crystal & symmetry & case & functional & remark & result & measured \\
\hline
trigonal Pd₃TeSSe₄ & P3m1, trigonal & +1.5% biaxial strain parallel to (0001) & r²SCAN-L & - & theoretical band gap 0.00 eV & - \\
monoclinic In₂Si₂S₅O & Cm, monoclinic & - & SevenNet-l3i5 (machine-learned potential) & - & bulk modulus 49 GPa & - \\
orthorhombic Mg₂Gd₃Cd & Cmmm, orthorhombic & cell parameters taken from Mg₂Gd₃In & PBEsol & - & mean distance to the nearest neighbour 3.236 Å; mean distance from the Cd site to its 8 nearest neighbours 3.235 Å & - \\
monoclinic Al₄InGaP₄As₂ & Cm, monoclinic & +3% strain applied along the [001] axis & PBEsol & - & mean electron effective mass 0.34 m_e & - \\
rhombohedral PdCu₂Cd₂ & R-3m, rhombohedral & - & PET-OMat-S (machine-learned potential) & without LO-TO splitting & highest zone-center phonon frequency 177 cm-1 & - \\
monoclinic CsGdSeS & P2/m, monoclinic & - & HSE06 & - & net magnetic moment 1.75 μB/atom & - \\
Pd4Ni & I4/mmm & - & HISS & - & theoretical band gap 0.00 eV & - \\
HfVSn2S8 & P3m1 & +0.5% biaxial strain in the (0001) plane & rev-vdW-DF2 & - & lattice constant a 3.597 Å; lattice constant c 23.02 Å; density 4.658 g/cm³; mean distance to the nearest neighbour 2.530 Å; shortest distance from Hf to its first shell of neighbours 2.539 Å; longest distance from Hf to its first shell of neighbours 2.539 Å & - \\
orthorhombic PdAu₅Ni₄ & Cmmm, orthorhombic & - & r2SCAN & - & formation energy 0.08 eV/atom & - \\
orthorhombic Cd₂PtSn & Cmc2₁, orthorhombic & +0.5% strain applied along the [001] axis & r2SCAN & - & lattice constant a 3.981 Å; lattice constant b 9.813 Å; lattice constant c 8.623 Å; density 10.62 g/cm³; mean distance to the nearest neighbour 2.776 Å; shortest distance from Cd to its first shell of neighbours 2.815 Å & - \\
tetragonal Sr₂PdAg & P4/mmm, tetragonal & - & MACE-MPA-0 (machine-learned potential) & - & lowest optical phonon at the zone centre (negative if imaginary) 56.27 cm⁻¹ & - \\
monoclinic Sr₂Sb₂O₂Se₃ & C2/m, monoclinic & - & WC & - & theoretical smallest direct gap 0.788 eV & Sr2Sb2O2Se3 (P21/c): band gap = 1.72 eV (powder, diffuse reflectance) \\
RhCoRu2Ni2 & Cm & at 8 GPa & LDA & - & net magnetic moment 0.22 μB/atom & - \\
monoclinic CrWRh₁₀ & Cm, monoclinic & - & PET-OMat-S (machine-learned potential) & - & volume 14.0 Å³/atom & - \\
monoclinic C₆H₄N₂Se & P2₁/c, monoclinic & pressurized to 6 GPa & GW (G₀W₀@r²SCAN) & - & theoretical smallest direct gap 4.742 eV & - \\
monoclinic CuGaTeS & Cc, monoclinic & -1% biaxial strain parallel to (001) & GLLB-SC & - & theoretical smallest direct gap 1.509 eV & - \\
Au3Ni5 & I-4m2 & - & r2SCAN & doubtful: the result may have an error that comes from the set-up or the analysis & lowest optical phonon at the zone centre (negative if imaginary) -168.6 cm⁻¹ & - \\
rhombohedral Ag₂SnWO₆ & R3, rhombohedral & - & PBEsol & - & volume 13.4 Å³/atom & - \\
rhombohedral Zn₂CrAl₃O₈ & R-3m, rhombohedral & - & r2SCAN & - & net magnetic moment 0.21 μB/atom & - \\
monoclinic HfWO₅ & C2/m, monoclinic & Cm-ordered, unlike-pair fraction 86% & HSE06 & - & theoretical band gap 3.54 eV & - \\
monoclinic Cs₂Rb₂Cu₂PAs & Pm, monoclinic & - & LDA & doubtful: it includes the strain energy of another functional's geometry & formation energy -0.36 eV/atom & - \\
In4Bi2Se9 & P-1 & - & LDA & doubtful: it includes the strain energy of another functional's geometry & formation energy -0.47 eV/atom & - \\
Ag4Cd2SnGeS8 & Pm & at 3 GPa & HSE06 & - & theoretical band gap 1.70 eV & - \\
tetragonal MnCo₂In₃ & P4/mmm, tetragonal & - & PBEsol+SOC & - & density of states within about 0.2 eV of the Fermi level 0.793 states/eV per atom; largest spin moment on one atom 3.279 μB; largest orbital moment on one atom, in size 0.033 μB & - \\
rhombohedral MnIr₂Sn₄ & R-3m, rhombohedral & cell parameters taken from MnIr₂Al₄ & HSE12s & - & theoretical band gap 0.00 eV & - \\
rhombohedral Bi₂AsS & R-3m, rhombohedral & - & HSE06 & - & density of states within about 0.2 eV of the Fermi level 0.426 states/eV per atom; mean Fermi velocity 9.248 10⁵ m/s & - \\
rhombohedral TaNb₂W₄Cu & R-3m, rhombohedral & - & PBEsol & without LO-TO splitting & highest zone-center phonon frequency 232 cm-1 & - \\
trigonal CuGeF₆ & P3, trigonal & - & PBEsol & - & largest spin moment on one atom 0.864 μB; energy relative to the R-3 order 58.28 meV/atom & - \\
cubic ScCu₅ & F-43m, cubic & - & HSE06 & - & volume 13.7 Å³/atom & - \\
NiZnGe6N6 & Fm-3m & - & r2SCAN & - & volume 31.0 Å³/atom & - \\
monoclinic C₆H₂₁GaN₃P & Cc, monoclinic & - & optPBE-vdW & - & mean electron effective mass 0.96 m_e & - \\
monoclinic Nb₂AsP & Cm, monoclinic & +3% strain along [001], no Poisson relaxation & PBEsol & - & theoretical band gap 0.00 eV & - \\